DFT results

Task: estimate the r²SCAN result for PbAu2O4 (space group I41/a).
Answer: density 10.99 g/cc, formation energy ΔEcp relative to the most competing phases -99 meV atom⁻¹ and cohesion energy 3.56 eV/atom

Q: What does r²SCAN give for AlCu6GdSb6F42 (space group #2)?
A: The elastic shear modulus is 11 GPa and the tensile modulus is 27 GPa.

Task: estimate the r²SCAN result for Tc4Ti2Sc(01-15) surface (space group #166).
Answer: specific surface energy 2.66 J/m²

Task: estimate the r²SCAN result for WTa5Sb2 (space group #123).
Answer: net magnetic moment μ 0.00 μ_B/atom

Q: What does r²SCAN give for Ti4ON (space group #164)?
A: The net magnetic moment μ is 0.00 μ_B/atom.

Q: What does PBE0 give for Ca16TlSi7O31F (space group #6)?
A: The cell volume per atom is 14.1 Å³ per atom.

Task: estimate the r²SCAN result for Li2Mg3SnP4 (space group P-42m).
Answer: bulk elastic modulus 56 GPa

Q: What does HSE06 with spin-orbit coupling where it matters, averaged at 300 K, over all directions give for ZrBe4N4 (space group #15)?
A: The HSE06 mean hole effective mass mh* is 0.69 m_e.

Task: estimate the r²SCAN result for Nb3SiC (space group #63).
Answer: cell volume per atom 14.4 Å³ per atom

Task: estimate the r²SCAN result for In3HgGe3SbO14 (space group #166).
Answer: density 7.57 g/cc, formation energy ΔEcp relative to the most competing phases 34 meV atom⁻¹ and cohesion energy 4.44 eV/atom

Q: What does r2SCAN+rVV10 give for Sn5Te6 (space group #166)?
A: The elastic shear modulus is 12 GPa and the tensile modulus is 34 GPa.

Task: estimate the r2SCAN+rVV10 result for GeSi2O6 (space group #62).
Answer: net magnetic moment μ 0.00 μ_B/atom

Task: estimate the r2SCANh result for TiSi2O6 (space group C2/c).
Answer: cell volume per atom 11.6 Å³ per atom

Task: estimate the HSE result for ordered BeSe0.5S0.5 (space group #186).
Answer: cell volume per atom 15.7 Å³ per atom

Q: What does r²SCAN give for Zr5Bi2O13 (space group #14)?
A: The density is 6.79 g/cc, the formation energy ΔEcp relative to the most competing phases is 26 meV atom⁻¹ and the cohesion energy is 6.60 eV/atom.

Q: What does NEVPT2 give for ZnMg2Te3O12 (space group #13)?
A: The d–d excitation energy to the ³T_2(F) state of nickel(II) is 0.91 eV, the position of the ³A_2(³F) → ³T_1(³F) band of Ni²⁺ is 1.61 eV and the energy of the ³T_1(³P) absorption band of Ni²⁺ is 3.25 eV.

Q: What does band alignment in G0W0 (on r2SCAN's bands) give for Ba3TeO6(01-12) surface (space group #148) (remark: about 1.0 eV less on a face of like energy)?
A: The E_vac − E_VBM (G0W0, lowest-energy surface) is 5.43 eV and the electron affinity χ at the G_0W_0 level is 0.36 eV.

Q: What does r²SCAN give for ZnCo2 (space group #63)?
A: The E_f is 0.07 eV/atom.

Task: estimate the r²SCAN result for Al2PbO4 (space group #38).
Answer: E_f -2.66 eV/atom

Q: What does HSE give for Heusler Cu2TiIn (space group Fm-3m)?
A: The density is 7.99 g/cc and the formation energy ΔEcp relative to the most competing phases is -6 meV atom⁻¹.

Task: estimate the GGA-PBEsol result for Cu5Ni2Sc2 (space group #12).
Answer: E_f -0.31 eV/atom

Q: What does r²SCAN give for InNb8O14 (space group Pbam) (remark: the magnetic order is undecided)?
A: The max. atomic moment is 0.06 Bohr magnetons, the magnetization is 0.04 T, the abs(P(EF)) is 65 % and the lowest energy among non-FM spin configurations, referenced to FM is 4 meV per magnetic atom.

Q: What does r²SCAN give for Mg3TlTe24O52 (space group #146) (spin-restricted)?
A: The density is 5.85 g/cc and the cohesion energy is 3.82 eV/atom.

Task: estimate the r²SCAN result for the (310) surface of Co4ZnAl3 (space group Im-3m) (no spin).
Answer: specific surface energy 2.87 J/m²

Task: estimate the GGA-PBEsol result for BeNaB3O6 (space group #20).
Answer: net magnetic moment μ 0.00 μ_B/atom

Q: What does r²SCAN give for Al3FeNbSc(11-20) surface (space group #166)?
A: The specific surface energy is 1.85 J/m².

Q: What does r²SCAN give for PtBeBr6(100) surface (space group #72)?
A: The ionization potential is 6.89 eV.

Task: estimate the r²SCAN result for hydrogen at an interstitial site (H_i) in MnP-type PtSi.
Answer: change in the cell's net magnetic moment due to a single hydrogen interstitial 0.00 Bohr magnetons

Task: estimate the r²SCAN result for La3AsSe3(02-21) surface (space group #161).
Answer: specific surface energy 0.75 J/m²

Q: What does derived from a search for surface states (r2SCAN) give for ordered AgSn0.25Ge0.75PH3I2Br (space group #1)?
A: The fraction of the bulk semilocal band gap retained at the surface is 100 %.

Q: What does HSE give for Pb2TiO6 (space group Pbcn)?
A: The computed Eg (direct) is 2.15 eV.

Q: What does HSE give for RbGeCl3 (space group #11)?
A: The computed bandgap is 4.62 eV.
When it is measured, the optical gap is 3.9 eV (powder, UV-visible absorption edge).